Relaxed structures from a DFT study of Mn on Al's site in LaAlO3 (R-3c)

They can include metastable forms and reference structures, such as a clean host or a free molecule. Learned potentials proposed many of the starting structures, and made any amorphous part.

A periodic cell (Al15La16MnO48, charge +4), relaxed in r2SCAN with forces of up to 0.20 eV/Å left:
80
Lattice="-5.3688 3.0997 8.7405 -5.3688 -3.0997 -8.7405 0 -6.1993 8.7405" pbc="T T T"
La -5.373 -3.093 -5.398
Al -2.686 -1.551 -4.37
O -5.249 -4.646 -3.285
O -6.768 -2.422 -3.278
O -4.087 -2.219 -3.277
Al -5.367 -3.101 -2.184
La -5.367 -6.104 -1.114
O -6.67 -3.961 -1.101
O -3.977 -3.795 -1.096
La -7.986 -1.601 -1.117
O -5.466 -1.552 -1.087
La -2.764 -1.592 -1.125
Al -2.686 -4.651 0.001
Al -5.37 0.001 0.002
O -5.219 -7.802 1.05
O -6.753 -5.551 1.079
O -4.084 -5.327 1.105
O -7.94 -3.091 1.094
La -5.371 -3.113 1.108
O -2.544 -3.061 1.066
O -9.519 -0.874 1.051
O -4.079 -0.872 1.1
O -6.803 -0.675 1.079
O -1.364 -0.605 1.068
Al -5.373 -6.155 2.219
Al -8.015 -1.571 2.216
Al -2.722 -1.572 2.217
O -6.644 -7.099 3.252
O -3.974 -6.873 3.271
La -2.699 -4.652 3.277
La -8.045 -4.636 3.284
O -5.513 -4.645 3.289
O -3.967 -2.456 3.273
O -9.338 -2.426 3.266
O -6.637 -2.212 3.279
O -1.278 -2.209 3.259
O -8.201 -0.007 3.258
La -5.365 -0.007 3.286
O -2.808 -0.011 3.279
Al -5.369 -3.098 4.371
Al -0.001 -3.1 4.371
Al -2.686 1.548 4.371
O -7.937 -6.192 5.469
La -5.375 -6.187 5.454
O -2.54 -6.193 5.482
O -9.465 -3.993 5.49
O -4.098 -3.987 5.456
O -1.402 -3.773 5.479
O -6.772 -3.744 5.465
La -8.037 -1.55 5.457
O -5.225 -1.551 5.452
La -2.699 -1.555 5.461
O -6.767 0.674 5.472
O -4.1 0.906 5.496
Al -8.013 -4.627 6.523
Al -2.727 -4.63 6.526
Al -5.368 -0.045 6.524
O -6.661 -5.333 7.642
La -5.366 -3.099 7.628
O -2.797 -3.111 7.649
O -6.653 -0.876 7.64
O -9.375 -5.593 7.679
O -3.934 -5.53 7.663
O -1.216 -5.326 7.689
O -8.194 -3.14 7.674
O -3.992 -0.651 7.668
O -5.523 1.605 7.696
Al -2.685 -1.55 8.741
Mn -5.368 3.099 8.74
O -5.271 -4.646 9.83
O -6.758 -2.403 9.834
O -4.07 -2.239 9.841
La -7.972 -4.606 9.87
La -2.752 -4.609 9.862
La -5.368 -0.088 9.866
Al -5.372 -3.099 10.927
O -6.652 -3.979 12.021
O -3.97 -3.775 12.022
O -5.491 -1.555 12.028
La -5.371 -3.105 14.132

A periodic cell (Al15La16MnO48, charge +4, atomic moments summing to 2 μB), relaxed in r2SCAN with forces of up to 0.19 eV/Å left:
80
Lattice="-5.3688 3.0997 8.7405 -5.3688 -3.0997 -8.7405 0 -6.1993 8.7405" pbc="T T T"
La -5.36 -3.092 -5.46
Al -2.686 -1.551 -4.369
O -5.262 -4.651 -3.278
O -6.765 -2.419 -3.275
O -4.076 -2.231 -3.273
Al -5.364 -3.097 -2.184
La -5.368 -6.164 -1.088
O -6.656 -3.97 -1.09
O -3.969 -3.783 -1.093
La -8.042 -1.566 -1.085
O -5.475 -1.553 -1.086
La -2.711 -1.554 -1.104
Al -2.687 -4.651 0.001
Al -5.37 -0.002 0.001
Mn -0.001 -0.001 0
O -5.213 -7.758 1.091
O -6.764 -5.538 1.083
O -4.086 -5.32 1.104
O -7.935 -3.103 1.105
La -5.383 -3.103 1.107
O -2.566 -3.084 1.082
O -9.481 -0.907 1.084
O -4.085 -0.872 1.106
O -6.781 -0.676 1.087
O -1.409 -0.632 1.096
Al -5.375 -6.179 2.204
Al -8.026 -1.558 2.205
Al -2.703 -1.558 2.205
O -6.656 -7.085 3.262
O -3.975 -6.863 3.286
La -2.692 -4.655 3.294
La -8.049 -4.642 3.276
O -5.503 -4.643 3.279
O -9.328 -2.425 3.282
O -3.964 -2.442 3.283
O -6.637 -2.208 3.283
O -1.278 -2.222 3.262
O -8.18 0.003 3.262
La -5.37 0.01 3.289
O -2.801 -0.011 3.289
Al -5.37 -3.102 4.372
Al -0.001 -3.099 4.371
Al -2.685 1.55 4.371
La -8.052 -1.548 5.447
O -7.937 -6.189 5.453
La -5.362 -6.211 5.453
O -2.556 -6.204 5.482
O -9.463 -3.979 5.481
O -4.101 -3.991 5.461
O -6.775 -3.758 5.461
O -1.412 -3.774 5.462
O -5.236 -1.557 5.463
La -2.689 -1.552 5.465
O -6.763 0.661 5.455
O -4.082 0.886 5.481
Al -8.036 -4.64 6.538
Al -2.712 -4.643 6.538
Al -5.364 -0.018 6.538
O -9.329 -5.567 7.648
O -6.653 -5.327 7.637
La -5.36 -3.096 7.634
O -2.803 -3.097 7.636
O -6.654 -0.878 7.639
O -3.957 -5.523 7.657
O -1.256 -5.293 7.658
O -8.173 -3.116 7.66
O -3.977 -0.662 7.659
O -5.529 1.559 7.651
Al -2.686 -1.55 8.741
La -8.034 -4.649 9.848
O -5.267 -4.647 9.828
La -2.698 -4.64 9.83
O -6.77 -2.416 9.835
O -4.085 -2.229 9.832
La -5.368 -0.028 9.831
Al -5.374 -3.101 10.926
O -6.663 -3.969 12.014
O -3.972 -3.782 12.015
O -5.477 -1.549 12.02
La -5.378 -3.114 14.198

A periodic cell (Al15La16MnO48, charge +2, atomic moments summing to 2 μB), relaxed in r2SCAN with forces of up to 0.17 eV/Å left:
80
Lattice="-5.3688 3.0997 8.7405 -5.3688 -3.0997 -8.7405 0 -6.1993 8.7405" pbc="T T T"
La -5.365 -3.096 -5.444
Al -2.685 -1.55 -4.369
O -5.232 -4.649 -3.28
O -6.777 -2.438 -3.279
O -4.088 -2.206 -3.27
Al -5.369 -3.099 -2.186
La -5.369 -6.163 -1.101
O -6.65 -3.992 -1.098
O -3.963 -3.766 -1.091
La -8.025 -1.568 -1.093
O -5.501 -1.553 -1.088
La -2.718 -1.557 -1.103
Al -2.685 -4.65 0.001
Al -5.37 0 0.001
Mn -0.001 0 0.001
O -5.191 -7.755 1.086
O -6.77 -5.553 1.082
O -4.094 -5.299 1.106
O -7.913 -3.097 1.097
La -5.377 -3.1 1.099
O -2.536 -3.083 1.079
O -9.488 -0.919 1.085
O -4.095 -0.893 1.101
O -6.791 -0.653 1.091
O -1.417 -0.613 1.099
Al -5.373 -6.175 2.204
Al -8.028 -1.561 2.204
Al -2.705 -1.564 2.204
O -6.645 -7.104 3.26
O -3.965 -6.849 3.283
La -2.681 -4.653 3.289
La -8.059 -4.646 3.28
O -5.526 -4.647 3.285
O -3.957 -2.464 3.276
O -9.323 -2.448 3.274
O -6.633 -2.198 3.283
O -1.269 -2.202 3.266
O -8.204 -0.002 3.268
La -5.367 0.007 3.28
O -2.828 -0.011 3.287
Al -5.37 -3.1 4.371
Al -0.001 -3.1 4.371
Al -2.685 1.55 4.371
O -7.911 -6.189 5.456
La -5.372 -6.207 5.462
O -2.534 -6.198 5.475
O -9.47 -3.998 5.477
O -4.107 -4.002 5.459
O -1.416 -3.752 5.468
O -6.782 -3.736 5.466
O -5.214 -1.553 5.457
La -2.682 -1.554 5.464
La -8.058 -1.548 5.454
O -6.774 0.65 5.459
O -4.095 0.905 5.483
Al -8.034 -4.636 6.538
Al -2.711 -4.639 6.538
Al -5.366 -0.026 6.538
O -9.322 -5.587 7.643
O -6.645 -5.307 7.642
La -5.362 -3.099 7.643
O -2.826 -3.103 7.646
O -6.645 -0.901 7.637
O -3.948 -5.547 7.652
O -1.251 -5.281 7.657
O -8.203 -3.118 7.663
O -3.97 -0.647 7.66
O -5.548 1.555 7.656
Al -2.685 -1.55 8.741
La -8.022 -4.642 9.847
O -5.238 -4.647 9.83
La -2.714 -4.633 9.836
O -6.776 -2.434 9.833
O -4.089 -2.208 9.84
La -5.37 -0.037 9.843
Al -5.371 -3.101 10.928
O -6.651 -3.995 12.012
O -3.962 -3.762 12.02
O -5.508 -1.551 12.022
La -5.374 -3.103 14.185

A periodic cell (Al15La16MnO48, atomic moments summing to 3.9 μB), relaxed in r2SCAN with forces of up to 0.15 eV/Å left:
80
Lattice="-5.3688 3.0997 8.7405 -5.3688 -3.0997 -8.7405 0 -6.1993 8.7405" pbc="T T T"
La -5.389 -3.107 -5.467
Al -2.685 -1.551 -4.37
O -5.217 -4.638 -3.292
O -6.778 -2.444 -3.274
O -4.09 -2.193 -3.261
Al -5.368 -3.1 -2.185
La -5.355 -6.185 -1.091
O -6.64 -4.022 -1.107
O -3.959 -3.761 -1.095
La -8.039 -1.552 -1.11
O -5.519 -1.563 -1.079
La -2.692 -1.562 -1.081
Al -2.686 -4.649 0.001
Al -5.37 0 0.001
Mn -0.001 0 0.001
O -5.146 -7.662 1.098
O -6.783 -5.538 1.096
O -4.093 -5.246 1.131
O -7.899 -3.081 1.075
La -5.375 -3.1 1.098
O -2.516 -3.081 1.063
O -9.498 -0.925 1.098
O -4.16 -0.921 1.13
O -6.826 -0.616 1.073
O -1.533 -0.608 1.192
Al -5.369 -6.174 2.207
Al -8.045 -1.551 2.191
Al -2.727 -1.565 2.217
O -6.646 -7.159 3.232
O -3.958 -6.822 3.312
O -5.567 -4.663 3.312
La -2.68 -4.653 3.284
La -8.064 -4.644 3.279
O -9.33 -2.459 3.257
O -3.958 -2.519 3.263
O -6.631 -2.183 3.267
O -1.282 -2.215 3.291
O -8.239 0.001 3.267
La -5.381 0.009 3.278
O -2.9 -0.039 3.355
Al -5.369 -3.1 4.372
Al -0.001 -3.101 4.371
Al -2.685 1.549 4.371
O -7.843 -6.161 5.386
O -5.173 -1.535 5.432
O -6.782 0.621 5.43
La -5.364 -6.211 5.461
O -2.504 -6.201 5.474
O -9.457 -3.985 5.451
O -4.107 -4.019 5.475
O -6.781 -3.681 5.479
O -1.411 -3.739 5.485
La -2.679 -1.552 5.463
La -8.06 -1.546 5.456
O -4.096 0.961 5.508
Al -8.012 -4.635 6.525
Al -5.37 -0.025 6.536
Al -2.693 -4.65 6.552
O -9.204 -5.591 7.552
O -6.579 -5.28 7.611
O -1.241 -5.273 7.647
La -5.36 -3.101 7.646
O -6.646 -0.956 7.611
O -3.957 -0.662 7.647
O -5.592 1.463 7.646
O -3.913 -5.587 7.667
O -8.222 -3.119 7.68
O -2.837 -3.119 7.668
Al -2.685 -1.55 8.742
La -8.041 -4.638 9.825
O -5.217 -4.638 9.821
O -6.78 -2.438 9.836
O -4.098 -2.179 9.849
La -5.381 -0.016 9.833
La -2.7 -4.649 9.851
Al -5.372 -3.1 10.926
O -6.648 -4.006 12.005
O -3.963 -3.756 12.018
O -5.524 -1.563 12.035
La -5.356 -3.09 14.214

A periodic cell (Al15La16MnO48, charge -2), relaxed in r2SCAN:
80
Lattice="-5.3688 3.0997 8.7405 -5.3688 -3.0997 -8.7405 0 -6.1993 8.7405" pbc="T T T"
La -5.373 -3.095 -5.586
O -5.21 -4.641 -3.295
O -6.78 -2.447 -3.287
O -4.091 -2.182 -3.269
Al -5.365 -3.098 -2.193
La -5.384 -6.276 -1.071
O -6.627 -4.035 -1.111
O -3.94 -3.722 -1.095
O -5.554 -1.557 -1.091
La -8.114 -1.507 -1.068
La -2.604 -1.508 -1.063
O -5.202 -7.651 1.142
O -6.799 -5.553 1.081
O -4.101 -5.24 1.117
O -7.859 -3.111 1.094
La -5.373 -3.098 1.058
O -2.505 -3.102 1.069
O -9.399 -0.974 1.141
O -4.136 -0.929 1.103
O -6.778 -0.615 1.093
O -1.509 -0.65 1.156
Al -5.376 -6.164 2.2
Al -8.022 -1.561 2.199
Al -2.708 -1.572 2.196
O -6.651 -7.114 3.266
O -3.955 -6.811 3.3
La -8.082 -4.67 3.262
La -2.647 -4.667 3.263
O -5.572 -4.648 3.281
O -9.292 -2.487 3.289
O -3.935 -2.51 3.26
O -6.608 -2.159 3.273
O -1.255 -2.199 3.268
O -8.219 0.002 3.28
La -5.371 0.039 3.258
O -2.868 -0.026 3.308
Al -5.369 -3.1 4.361
O -7.867 -6.172 5.413
O -2.516 -6.203 5.441
O -4.129 -4.04 5.449
O -1.446 -3.714 5.431
O -5.162 -1.551 5.439
O -6.781 0.61 5.419
La -5.365 -6.238 5.461
O -9.483 -4.001 5.454
O -6.802 -3.689 5.462
La -8.09 -1.534 5.457
La -2.65 -1.53 5.462
O -4.084 0.914 5.457
Al -8.029 -4.628 6.525
Al -2.715 -4.639 6.521
Al -5.361 -0.036 6.52
O -9.227 -5.552 7.564
O -3.956 -5.585 7.629
O -6.599 -5.27 7.617
O -1.337 -5.225 7.578
O -2.88 -3.088 7.627
O -6.638 -0.96 7.602
O -3.938 -0.644 7.642
O -5.538 1.45 7.577
O -8.236 -3.1 7.654
La -5.367 -3.099 7.666
Al -5.368 -6.2 8.731
Al -8.052 -1.551 8.731
Al -2.684 -1.55 8.731
La -8.138 -4.699 9.784
La -2.615 -4.694 9.79
O -5.18 -4.643 9.812
O -6.799 -2.479 9.818
O -4.11 -2.162 9.833
La -5.358 0.083 9.791
Al -5.371 -3.101 10.913
O -6.646 -4.019 11.987
O -3.955 -3.752 12.006
O -5.526 -1.557 12.015
Al -8.052 -4.65 13.1
Al -2.684 -4.649 13.101
Al -5.369 0 13.101
La -5.362 -3.105 14.304
Mn -5.369 -3.1 17.47

A periodic cell (Al15La16MnO48, charge -1, atomic moments summing to 4.8 μB), relaxed in r2SCAN with forces of up to 0.12 eV/Å left:
80
Lattice="-5.3688 3.0997 8.7405 -5.3688 -3.0997 -8.7405 0 -6.1993 8.7405" pbc="T T T"
La -5.372 -3.1 -5.498
Al -2.685 -1.55 -4.369
O -5.216 -4.625 -3.305
O -6.768 -2.427 -3.278
O -4.08 -2.182 -3.238
Al -5.369 -3.099 -2.186
La -5.373 -6.203 -1.079
O -6.649 -4.026 -1.125
O -3.964 -3.76 -1.091
La -8.055 -1.55 -1.076
O -5.537 -1.57 -1.067
La -2.684 -1.547 -1.081
Al -2.685 -4.65 0.001
Al -5.37 0 0.001
Mn -0.001 0 0.001
O -2.489 -3.062 1.034
O -5.087 -7.604 1.136
O -6.777 -5.567 1.064
O -7.832 -3.124 1.105
La -5.367 -3.101 1.086
O -4.15 -0.915 1.124
O -6.791 -0.611 1.102
O -4.077 -5.194 1.168
O -9.409 -1.041 1.165
O -1.552 -0.578 1.22
Al -5.362 -6.162 2.211
Al -8.025 -1.575 2.213
Al -2.719 -1.563 2.213
O -6.657 -7.167 3.218
O -3.945 -2.537 3.248
O -3.964 -6.8 3.345
La -8.075 -4.667 3.273
O -5.601 -4.662 3.311
La -2.657 -4.659 3.28
O -9.285 -2.51 3.31
O -6.611 -2.162 3.29
O -1.249 -2.205 3.257
O -8.247 0.001 3.284
La -5.375 0.026 3.277
O -2.91 -0.053 3.378
Al -5.37 -3.1 4.371
Al -0.001 -3.1 4.371
Al -2.685 1.55 4.371
O -7.829 -6.147 5.365
O -1.454 -3.69 5.433
O -5.139 -1.538 5.432
O -6.775 0.601 5.397
La -5.364 -6.226 5.465
O -2.491 -6.2 5.458
O -9.49 -3.995 5.486
O -4.129 -4.038 5.453
O -6.794 -3.663 5.495
La -8.083 -1.541 5.463
La -2.664 -1.533 5.468
O -4.082 0.966 5.524
Al -8.021 -4.637 6.529
Al -2.715 -4.625 6.529
Al -5.377 -0.038 6.532
O -9.187 -5.622 7.523
O -3.948 -5.589 7.64
O -6.589 -5.285 7.618
O -1.331 -5.159 7.577
O -2.907 -3.076 7.637
O -6.662 -1.006 7.575
O -5.652 1.404 7.606
O -8.25 -3.138 7.708
La -5.372 -3.1 7.656
O -3.962 -0.634 7.679
Al -2.685 -1.55 8.742
La -8.054 -4.652 9.822
O -5.203 -4.63 9.81
La -2.686 -4.649 9.817
O -6.775 -2.439 9.833
La -5.366 0.004 9.823
O -4.091 -2.174 9.867
Al -5.37 -3.101 10.928
O -6.66 -4.018 11.981
O -3.971 -3.773 12.02
O -5.523 -1.575 12.048
La -5.367 -3.101 14.241

A periodic cell (Al15La16MnO48, charge +1, atomic moments summing to 2.9 μB), relaxed in r2SCAN with forces of up to 0.13 eV/Å left:
80
Lattice="-5.3688 3.0997 8.7405 -5.3688 -3.0997 -8.7405 0 -6.1993 8.7405" pbc="T T T"
La -5.368 -3.097 -5.447
Al -2.685 -1.55 -4.369
O -5.222 -4.645 -3.284
O -6.78 -2.444 -3.279
O -4.093 -2.195 -3.268
Al -5.37 -3.1 -2.186
La -5.365 -6.166 -1.098
O -6.651 -3.997 -1.102
O -3.962 -3.762 -1.091
La -8.033 -1.567 -1.097
O -5.509 -1.555 -1.085
La -2.716 -1.561 -1.098
Al -2.685 -4.65 0.001
Al -5.37 0 0.001
Mn -0.001 0 0.001
O -5.188 -7.762 1.081
O -6.773 -5.56 1.081
O -4.096 -5.291 1.11
O -7.904 -3.093 1.092
La -5.372 -3.101 1.099
O -2.526 -3.08 1.074
O -9.495 -0.92 1.081
O -4.097 -0.898 1.099
O -6.795 -0.643 1.092
O -1.412 -0.604 1.098
Al -5.372 -6.178 2.201
Al -8.034 -1.558 2.201
Al -2.702 -1.564 2.2
O -6.641 -7.112 3.259
O -3.961 -6.847 3.281
O -5.537 -4.651 3.288
La -2.683 -4.653 3.283
La -8.056 -4.648 3.281
O -9.323 -2.456 3.269
O -3.954 -2.474 3.271
O -6.629 -2.188 3.282
O -1.267 -2.195 3.268
O -8.212 -0.004 3.273
La -5.364 0.004 3.282
O -2.834 -0.011 3.285
Al -5.37 -3.1 4.371
Al -0.001 -3.1 4.371
Al -2.685 1.55 4.371
O -7.904 -6.189 5.458
La -5.373 -6.203 5.46
O -2.525 -6.196 5.469
O -9.472 -4.005 5.474
O -4.11 -4.01 5.461
O -6.785 -3.725 5.472
O -1.416 -3.744 5.474
La -2.681 -1.552 5.462
La -8.057 -1.547 5.46
O -5.202 -1.549 5.454
O -6.778 0.647 5.461
O -4.097 0.911 5.484
Al -8.037 -4.636 6.543
Al -2.706 -4.642 6.541
Al -5.367 -0.022 6.541
O -9.328 -5.596 7.644
O -3.945 -5.556 7.65
O -6.642 -5.301 7.644
La -5.369 -3.097 7.644
O -6.644 -0.908 7.632
O -1.244 -5.281 7.66
O -8.214 -3.12 7.668
O -2.836 -3.107 7.651
O -3.967 -0.639 7.662
O -5.552 1.562 7.661
Al -2.685 -1.55 8.741
La -8.026 -4.639 9.841
O -5.231 -4.645 9.828
La -2.707 -4.633 9.839
O -6.777 -2.439 9.834
O -4.088 -2.202 9.845
La -5.376 -0.034 9.84
Al -5.37 -3.1 10.928
O -6.646 -4.006 12.009
O -3.958 -3.755 12.021
O -5.516 -1.554 12.026
La -5.369 -3.104 14.186

A periodic cell (Al15La16MnO48, charge +4), relaxed in r2SCAN with forces of up to 0.16 eV/Å left:
80
Lattice="-5.3688 3.0997 8.7405 -5.3688 -3.0997 -8.7405 0 -6.1993 8.7405" pbc="T T T"
La -5.37 -3.12 -5.39
O -6.662 -2.363 -3.362
O -5.326 -4.703 -3.23
O -3.967 -2.407 -3.247
Al -5.373 -3.118 -2.184
O -5.413 -1.519 -1.16
La -5.385 -6.133 -1.116
O -6.778 -3.844 -1.133
La -7.997 -1.602 -1.132
La -2.758 -1.603 -1.115
O -4.1 -3.858 -0.984
Al -5.374 -0.019 0.002
O -9.358 -0.799 0.905
O -6.643 -5.509 0.972
O -3.923 -0.814 0.972
O -5.319 -7.894 1.148
O -3.972 -5.529 1.128
La -5.381 -3.105 1.103
O -6.654 -0.859 1.137
O -1.196 -0.845 1.112
O -2.636 -3.154 1.161
O -8.006 -3.15 1.155
Al -5.38 -6.168 2.216
Al -8.02 -1.59 2.223
Al -2.734 -1.587 2.219
O -6.776 -6.932 3.23
O -5.427 -4.598 3.194
O -9.492 -2.263 3.194
O -4.123 -2.263 3.236
O -8.13 0.037 3.176
O -2.71 0.027 3.195
La -8.047 -4.655 3.28
La -2.692 -4.657 3.274
La -5.38 -0.029 3.281
O -4.109 -6.947 3.381
O -6.794 -2.303 3.416
O -1.425 -2.313 3.381
Al -5.373 -3.116 4.368
Al -8.062 1.533 4.368
Al -2.69 1.533 4.371
O -3.952 -3.929 5.325
O -9.323 -3.918 5.361
O -6.644 0.717 5.356
O -8.039 -6.258 5.543
La -5.372 -6.205 5.46
O -6.622 -3.967 5.504
O -1.259 -3.971 5.546
La -8.049 -1.573 5.459
O -5.319 -1.636 5.544
La -2.697 -1.575 5.46
O -3.975 0.699 5.511
O -2.62 -6.27 5.564
Al -8.012 -4.644 6.521
Al -2.73 -4.646 6.519
Al -5.372 -0.065 6.522
O -9.549 -5.384 7.629
O -4.098 -5.375 7.603
O -8.116 -3.079 7.578
La -5.368 -3.125 7.642
O -2.744 -3.082 7.581
O -6.779 -0.701 7.609
O -5.432 1.663 7.593
O -6.824 -5.418 7.77
O -1.386 -5.432 7.832
O -4.107 -0.719 7.765
Al -8.058 -1.568 8.74
Al -2.692 -1.566 8.739
Mn -5.372 3.084 8.739
O -6.648 -2.379 9.723
O -5.337 -4.718 9.903
La -7.991 -4.628 9.859
La -2.748 -4.627 9.867
O -3.969 -2.388 9.875
La -5.37 -0.106 9.856
Al -5.376 -3.117 10.922
O -6.781 -3.828 11.988
O -5.419 -1.533 11.971
O -4.086 -3.871 12.101
Al -5.375 -0.018 13.11
La -5.378 -3.115 14.128

A periodic cell (Al39La40MnO120, atomic moments summing to 3.9 μB), relaxed in r2SCAN:
200
Lattice="-2.6844 -4.6495 13.1107 8.0532 7.7492 8.7405 -13.4219 1.5498 4.3702" pbc="T T T"
Mn 0 0 0
La -5.38 -0.001 3.284
O -2.891 -0.017 3.332
La -0.02 -0.003 3.285
O -1.267 2.17 3.272
O 1.424 2.49 3.3
Al -8.05 1.556 4.367
Al -2.693 1.55 4.382
La -2.686 -1.551 5.47
O -6.802 0.636 5.472
O -1.424 0.64 5.467
O -9.492 0.928 5.451
O -4.115 0.939 5.491
O 1.26 0.917 5.464
O -7.89 3.103 5.463
La -5.371 3.105 5.466
O -2.516 3.108 5.457
La 0.001 3.099 5.464
O 2.853 3.098 5.468
Al -10.728 -0.001 6.561
Al -5.373 0.001 6.562
Al -0.001 0.002 6.554
Al -2.684 4.649 6.555
Al 2.684 4.647 6.556
O -6.63 -0.926 7.647
O -1.265 -0.913 7.639
O -9.313 -0.629 7.644
La -2.684 1.549 7.649
O -10.915 1.553 7.638
La -8.052 1.556 7.649
O -9.32 3.735 7.642
O -3.948 3.722 7.637
O 1.418 3.734 7.644
O -1.264 4.011 7.649
O -3.95 -0.64 7.654
O -5.543 1.543 7.664
O -0.161 1.548 7.652
O -6.634 4.012 7.651
O 4.102 4.008 7.651
La 5.358 6.184 7.66
Al -8.053 -1.55 8.741
Al -2.681 -1.549 8.743
Al -10.743 3.102 8.738
Al -5.368 3.097 8.741
Al -0.002 3.099 8.74
O -1.409 -2.453 9.819
O -4.102 -2.186 9.845
O -13.261 0.005 9.825
La -10.742 0.002 9.833
O -7.884 0.002 9.827
La -5.367 -0.001 9.834
O -2.521 0.003 9.832
La 0 0.006 9.832
O -9.477 2.18 9.825
O -4.107 2.184 9.835
O 1.262 2.189 9.832
O -6.792 2.472 9.844
O -1.422 2.466 9.835
La -8.058 4.644 9.833
O -5.192 4.647 9.819
La -2.68 4.648 9.83
La 2.675 4.64 9.835
O 0.158 4.65 9.829
O -1.425 6.836 9.833
O 1.244 7.12 9.825
O 3.899 6.817 9.859
O 6.524 7.125 9.913
Al -8.055 1.545 10.925
Al -2.683 1.551 10.926
Al 2.685 1.55 10.926
Al -5.373 6.172 10.908
Al -0.002 6.199 10.923
Al 5.331 6.186 10.954
O -3.926 -3.721 12.018
O -10.902 -1.559 12.025
O -5.527 -1.561 12.027
La -13.42 -1.548 12.011
La -8.052 -1.549 12.019
La -2.665 -1.532 12.023
O -0.158 -1.543 12.024
O -9.317 0.622 12.009
O -3.945 0.629 12.016
O 1.424 0.635 12.01
O -11.998 0.912 12.011
O -6.631 0.905 12.017
O -1.261 0.914 12.017
La -10.742 3.099 12.016
O -8.233 3.081 12.03
La -5.369 3.09 12.018
O -2.845 3.094 12.024
La 0 3.102 12.018
O 2.514 3.092 12.03
O -6.64 5.242 11.999
O -1.262 5.283 12.014
O 4.099 5.259 12.022
O -3.948 5.552 12.012
O 1.419 5.561 12.017
O -5.58 7.673 11.996
La -2.673 7.746 11.997
O -0.159 7.748 12.022
Al -10.735 0.002 13.107
Al -5.367 -0.003 13.115
Al 0.007 0.012 13.111
Al -8.06 4.638 13.111
Al 2.682 4.647 13.114
Al -2.686 4.653 13.107
La -10.727 -3.098 14.197
O -7.894 -3.098 14.2
La -5.381 -3.097 14.225
O -2.473 -3.023 14.227
O -9.472 -0.911 14.205
O -4.106 -0.903 14.21
O -12.152 -0.61 14.2
O -6.791 -0.633 14.208
O -1.413 -0.593 14.223
La -8.052 1.549 14.203
O -10.567 1.558 14.193
O -5.208 1.556 14.198
La -2.685 1.56 14.204
O 0.18 1.569 14.191
La 2.69 1.551 14.206
O -6.792 3.736 14.205
O -1.423 3.745 14.205
O 3.945 3.738 14.211
O -9.477 4.016 14.211
O -4.108 4.02 14.206
O 1.264 4.028 14.213
O -7.896 6.193 14.197
La -5.388 6.182 14.198
O -2.526 6.211 14.195
La -0.001 6.198 14.202
O 2.849 6.209 14.197
O -4.127 8.37 14.205
Al -13.385 -1.536 15.268
Al -8.051 -1.55 15.299
Al -2.68 -1.522 15.314
Al -5.37 3.099 15.296
Al 0.002 3.104 15.297
O -14.577 -2.476 16.309
O -9.297 -2.47 16.396
O -11.953 -2.168 16.363
O -6.627 -2.186 16.388
La -10.729 0.009 16.385
O -8.211 -0.001 16.392
La -5.373 0.002 16.392
O -2.861 0.003 16.403
La 0.006 0.004 16.39
O -6.63 2.184 16.386
O -1.262 2.178 16.377
O -9.316 2.46 16.389
O -3.946 2.466 16.387
O 1.425 2.47 16.397
La -8.054 4.644 16.39
O -5.532 4.647 16.39
O -0.169 4.648 16.395
La 2.689 4.648 16.389
O 5.208 4.644 16.398
La -2.687 4.652 16.387
O -3.952 6.836 16.377
O -6.645 7.101 16.402
Al 2.69 1.547 17.484
Al -8.051 1.55 17.482
Al -2.684 1.552 17.481
Al -5.373 6.199 17.479
La -13.41 -1.533 18.562
O -12.154 0.643 18.571
O -6.788 0.638 18.573
O -1.418 0.638 18.571
O -9.47 0.915 18.578
O -4.105 0.928 18.584
O 1.266 0.915 18.58
O -7.892 3.102 18.57
La -5.369 3.101 18.573
O -2.51 3.107 18.557
La -0.001 3.093 18.573
O 2.862 3.097 18.583
O -4.103 5.289 18.568
O 1.26 5.279 18.578
O -6.788 5.563 18.583
O -1.424 5.576 18.575
Al -10.737 0.003 19.666
Al -8.052 4.648 19.668
Al -2.68 4.648 19.66
Al 2.675 4.651 19.661
O -3.938 3.71 20.731
O -1.251 4.014 20.749
O -5.537 1.542 20.765
La -2.682 1.545 20.756
O -0.162 1.546 20.759
O -10.905 1.551 20.753
La -8.052 1.551 20.757
O -9.313 3.732 20.758
O 1.439 3.721 20.77
O -6.629 4.009 20.755
Al -5.36 3.099 21.84
Al -0.003 3.094 21.855
O -9.477 2.16 22.922
O -6.786 2.479 22.95
La -8.036 4.65 22.939
O -5.162 4.667 22.891
